Computed values

compound, symmetry, system, experiment, theory, remark, result
Ba3SnTi2O9, P4/mmm, at 8 GPa, -, WC, -, average volume per atom 12.6 Å^3/atom
cubic lead titanate, "Pm-3m, cubic", -, "PbTiO3 (tetragonal, P4mm): highest zone-centre phonon = 794 cm⁻¹ (single crystal, A1(LO3) mode, Raman)", RPBE, without LO-TO splitting, highest optical phonon frequency at Γ 454 cm-1
HgZnS2, "P3m1, trigonal", -, -, PBEsol, -, lowest optical phonon frequency at Γ (imaginary shown as negative) 39.87 cm-1
Li7NbO6, "R3, rhombohedral", -, -, PBEsol, -, calculated minimum direct energy gap 4.054 eV
Pt2Co21B6, "Fm-3m, cubic", -, -, PBE, -, theoretical density 9.699 g cm⁻³; ⟨dNN⟩ 2.119 Å; lattice parameter along the a axis 10.51 Å; mean Pt-site bond distance (CN = 4) 2.428 Å
Na2Mn2AsSb, "P4mm, tetragonal", -, -, MACE-MPA-0 (machine-learned potential), not the ground state; doubtful: it relaxed to a cell whose proportions differ from the given one's by over 8%, formation energy -0.23 eV atom⁻¹
LiAgO, "I4/mmm, tetragonal", -, -, PBE+D3, -, lowest optical phonon frequency at Γ (imaginary shown as negative) 54.12 cm-1
HfTi3Si2Ge2, "Pm, monoclinic", under uniaxial strain of -1% in the [100] direction, -, PBEsol, -, d_max from Ti to its first coordination shell 2.909 Å; mean strain normal to the load axis 0.254 %
Si5C3, Cm, +1.5% shear strain between [001] and [010], -, optB88-vdW, -, mean density of states in a window of roughly ±0.2 eV centred on EF 0.100 states/eV per atom; total energy per atom referenced to zero strain 1.134 meV atom⁻¹; stress in shear 1.935 GPa
marcasite iron ditelluride, "Pnnm, orthorhombic", under uniaxial strain of -3% in the [010] direction, -, PET-OMat-S (machine-learned potential), -, lowest optical phonon frequency at Γ (imaginary shown as negative) 105.9 cm-1
MnFeCo3Pt3, "P4mm, tetragonal", -, -, PBE, -, theoretical density 13.70 g cm⁻³; ⟨dNN⟩ 2.552 Å; lattice parameter along the a axis 3.806 Å; lattice parameter c 7.302 Å; mean Pt-site bond distance (CN = 12) 2.717 Å
Ge3Si3N8, "R3, rhombohedral", -, -, PET-OMat-S+D3(BJ) (machine-learned potential), -, average volume per atom 10.5 Å^3/atom
In2Al8P5Sb5, Cm, -, -, mBJ, -, harmonic mean of the directional hole effective masses 0.374 m₀
CuLuF4, "Cmmm, orthorhombic", 1 GPa, -, PBEsol, -, lattice parameter along the a axis 6.799 Å; length of lattice vector b 7.397 Å; lattice parameter c 3.425 Å; theoretical density 6.065 g cm⁻³; ⟨dNN⟩ 2.131 Å; mean Lu-site bond distance (CN = 6) 2.143 Å
ZnSiSb2, "P3m1, trigonal", -, -, LAK, -, mean density of states in a window of roughly ±0.2 eV centred on EF 0.240 states/eV per atom; mean magnitude of the group velocity on the Fermi surface 3.754 10⁵ m/s
Ga4C, "P-43m, cubic", 4 GPa, -, RPBE, -, mean density of states in a window of roughly ±0.2 eV centred on EF 0.315 states/eV per atom
MgNi3B2, "P6422, hexagonal", -, "a = 4.88, c = 8.787 Å (X-ray diffraction)", PBE, -, lattice parameter along the a axis 4.877 Å; lattice parameter c 8.739 Å
CuCoPtNi, Pmmm, -0.75% biaxial strain in the (100) plane, -, PBE, -, total magnetic moment per atom 0.66 μB/atom
rock-salt lutetium monosulfide, "Fm-3m, cubic", -, -, PBE, without LO-TO splitting, highest optical phonon frequency at Γ 275 cm-1
Li3Ag3PAs, P3m1, -, -, PBEsol, -, formation energy -0.33 eV atom⁻¹
HfTiN2, "P4/mmm, tetragonal", under uniaxial strain of -1.6% in the [110] direction, -, PBEsol, -, average volume per atom 10.3 Å^3/atom
YSc2In3N6, "Cm, monoclinic", -, -, PBE, -, formation energy -0.71 eV atom⁻¹
LiNbO3-type zinc metastannate, "R3c, rhombohedral", -, -, SevenNet-l3i5 (machine-learned potential), -, formation energy -1.52 eV atom⁻¹
CuScSe2, "I-42d, tetragonal", -, -, PBEsol, doubtful, harmonic mean of the directional hole effective masses 1.651 m₀
antimony telluride, "R-3m, rhombohedral", "biaxial ε∥ = +2%, (0001) plane", "unstrained Sb2Te3 (R-3m): volume = 31.97 Å³/atom (302 K, diffraction)", CHGNet 0.3.0+D3(BJ) (machine-learned potential), -, average volume per atom 31.7 Å^3/atom
HfNi2Si2, "I4/mmm, tetragonal", "biaxial ε∥ = -1.6%, (001) plane", -, PBE, -, lattice parameter along the a axis 3.692 Å; lattice parameter c 9.853 Å; theoretical density 8.704 g cm⁻³; ⟨dNN⟩ 2.382 Å; shortest bond length from Si to its first coordination sphere 2.264 Å; d_max from Si to its first coordination shell 2.306 Å
Ba2SnZrO6, "P4/mmm, tetragonal", -, -, rigid-ion Morse (force field), without LO-TO splitting, highest optical phonon frequency at Γ 846 cm-1
iron, "Fm-3m, cubic", -, "Fe (Im-3m): shear modulus = 81.6 GPa (293 K), Young's modulus = 211.4 GPa (293 K, soft)", MEAM (force field), -, isotropic shear modulus μ (Hill approximation) 42.90 GPa; VRH Young's modulus 118.8 GPa; energy relative to the body-centred cubic (bcc) structure 48.11 meV atom⁻¹
BaSrHfPbO6, P42/mmc, -, -, PBEsol, -, lowest optical phonon frequency at Γ (imaginary shown as negative) -167.3 cm-1
Al2BN3, P3m1, -, -, r2SCAN, -, harmonic mean of the directional hole effective masses 0.791 m₀
ZrSi2O6, "C222, orthorhombic", "biaxial ε∥ = +4.5%, (010) plane", -, PBE0, -, calculated minimum direct energy gap 7.206 eV
La3LuO6, "Pm, monoclinic", "+5.4% shear, axes [001] and [010]", -, PBE, -, harmonic mean of the directional hole effective masses 2.140 m₀; total energy per atom referenced to zero strain 6.403 meV atom⁻¹; stress in shear 2.358 GPa